First-principles data

Q: What does GW (G0W0@PBEsol) give for Co8 P8 Se3 Te5 in P1?
A: The theoretical energy gap is 0.83 eV.

Task: estimate the DD-RSH-CAM result for Ba1 Ca1 H1 P1 in P6_3mc.
Answer: theoretical energy gap 2.78 eV

Q: What does hybrid DFT (HSE06) give for KTmO2 in R-3m?
A: The theoretical energy gap is 0.00 eV.

Task: estimate the hybrid DFT (HSE06) result for wurtzite InP in P63mc (-1.6% biaxial strain in the (10-10) plane).
Answer: theoretical energy gap 1.56 eV
Experimentally, InP (P63mc) has a band gap of 1.42 eV (nanostructure, 300 K, photoluminescence).

Q: What does DFT (r2SCAN) give for V6AgAu in Pm-3?
A: The theoretical energy gap is 0.00 eV.

Task: estimate the HSE06+D3 result for C16H11IO in P1.
Answer: theoretical energy gap 3.03 eV

Q: What does vdW-DF-C09 give for Ag8 In2 Sb1 in C2/m?
A: The theoretical energy gap is 0.00 eV.

Task: estimate the hybrid DFT (HSE06) result for Nb3 W5 in Im-3m (-3.6% biaxial strain in the (001) plane).
Answer: theoretical energy gap 0.00 eV

Task: estimate the DFT-PBEsol result for C2 Hf4 In1 Sb1 in P-6m2 (at 2.5 GPa).
Answer: theoretical energy gap 0.00 eV

Task: estimate the B1WC result for Ag1 Al1 Mg1 Se3 in Cm (Cm order with 57% unlike pairs).
Answer: theoretical energy gap 1.25 eV

Q: What does DFT-PBEsol give for Pd2 Si3 in P-4c2?
A: The theoretical energy gap is 0.00 eV.

Task: estimate the N12 result for ordered ZrTe0.5Se0.5 in Pmc2_1.
Answer: theoretical energy gap 0.00 eV